C2/c SrGa4O7(100) on I-42d MgGeAs2(001) / r²SCAN+rVV10 / W_sep 1.76 J m⁻² / shortest interatomic distance across the interface 1.92 Å / interface dipole barrier 0.193 eV
Fm-3m Cu(110) on Cc Cu2GeS3(010) / r²SCAN+rVV10 (remark: this method failed a lab check: work of separation) / W_sep 1.93 J m⁻²
Fm-3m Xe(100) on P63/mmc BaAgP(10-10) / r²SCAN+rVV10 / W_sep 0.158 J m⁻² / shortest interatomic distance across the interface 3.42 Å / interface dipole barrier -0.546 eV
ThTaN3 (space group Pnma) / HSE / computed band-gap energy 1.53 eV
BaB2Se6 (001) (Cmce) with a Nb (110) (Im-3m) overlayer / r²SCAN+rVV10 / shortest interatomic distance across the interface 2.53 Å / interface dipole barrier 0.710 eV
Ag(001) on LaAlO3(10−14) (rhombohedral perovskite structure) / r²SCAN+rVV10 (remark: this method failed a lab check: a work of adhesion's change between two substrates) / W_sep 0.830 J m⁻² / metal–substrate work of adhesion Wa (not exceeding 2σ_metal) 0.827 J m⁻² / wetting angle θ 111 deg
CoSi (110) (P213) on top of BP (110) (F-43m) / r²SCAN+rVV10 with HSE06 band edges (remark: this method failed a lab check: a barrier's change between two metals on one substrate) / n-type SBH 1.35 eV / p-type SBH 0.605 eV
P63/mmc Ho(10-10) on Pm-3m Rb3AuO(100) / r²SCAN+rVV10 with HSE06 band edges (remark: this method failed a lab check: a barrier's change between two metals on one substrate; 4f levels left out) / n-type SBH -0.109 eV / p-type SBH 1.08 eV
P-3m1 Pr2O2Se(0001) on I-42d CuInSe2(101) / r²SCAN+rVV10 with HSE06 band edges (remark: 4f levels left out) / valence-band edge of Pr2O2Se above that of CuInSe2 -0.0420 eV / conduction-band edge of Pr2O2Se above that of CuInSe2 2.22 eV
Ta (111) (Im-3m) on top of TiS2 (0001) (P-3m1) / r²SCAN+rVV10 with HSE06 band edges (remark: this method failed a lab check: a barrier's change between two metals on one substrate) / n-type SBH 0.247 eV / p-type SBH 0.367 eV
P-62m Pd2Si(11-21) on P42/mnm ZnF2(101) / r²SCAN+rVV10 with HSE06 band edges (remark: this method failed a lab check: a barrier's change between two metals on one substrate) / n-type SBH 1.59 eV / p-type SBH 4.56 eV
Ge2Sb2Te5 (0001) (P-3m1) with a TaC (100) (Fm-3m) overlayer / r²SCAN+rVV10 / shortest interatomic distance across the interface 3.08 Å / interface dipole barrier -0.552 eV
ScAlN2 (010) (Pmc21) [wurtzite (10-10)] deposited on CaHCl (001) (P4/nmm) / r²SCAN+rVV10 with HSE06 band edges / valence-band edge of ScAlN2 above that of CaHCl 2.81 eV / conduction-band edge of ScAlN2 above that of CaHCl 2.10 eV
InSe (0001) (R3m) with a SrHBr (001) (P4/nmm) overlayer / r²SCAN+rVV10 / W_sep 0.174 J m⁻² / shortest interatomic distance across the interface 3.55 Å / interface dipole barrier -0.153 eV
BeSe (110) (F-43m) with a Li (110) (Im-3m) overlayer / r²SCAN+rVV10 / shortest interatomic distance across the interface 2.47 Å / interface dipole barrier -0.831 eV
Fe2Co3 (space group I4/mmm) / r²SCAN / computed band-gap energy 0.00 eV
a-HfO2 with a Ni3Bi overlayer / r²SCAN (remark: a learned potential made the glass; this method failed a lab check: effective work function on HfO₂) / eWF 4.17 eV
BN (110) (F-43m) with a VNi3 (001) (I4/mmm) overlayer / r²SCAN+rVV10 / shortest interatomic distance across the interface 1.90 Å / interface dipole barrier -0.320 eV
NiSi2 (111) (Fm-3m) on top of Sr3GaN3 (0001) (P63/m) / r²SCAN+rVV10 with HSE06 band edges (remark: this method failed a lab check: a barrier's change between two metals on one substrate) / n-type SBH -0.639 eV / p-type SBH 2.06 eV
Fm-3m Pd(111) on P-3m1 CaZn2As2(0001) / r²SCAN+rVV10 (remark: this method failed a lab check: work of separation) / W_sep 2.26 J m⁻²
LiGeSe2 (space group P-1) / r²SCAN / cell volume per atom 23.8 A^3/atom [lab value: volume 23.17 Å³/atom (296 K, diffraction)]
Th3N4 (0001) (R-3m) with a W (111) (Im-3m) overlayer / r²SCAN+rVV10 (remark: this method failed a lab check: work of separation) / W_sep 2.54 J m⁻²
Pm-3m ScRh3(100) on P63/mmc CuScO2(11-20) / r²SCAN+rVV10 (remark: this method failed a lab check: work of separation) / W_sep 2.04 J m⁻²
Ag (100)/1L ZrS2 / r²SCAN+rVV10 / rigid work of separation 0.886 J m⁻² / monolayer–substrate separation 2.43 Å / work function Φ of the contact 4.34 eV / ΔE_vac on adding the sheet 0.898 eV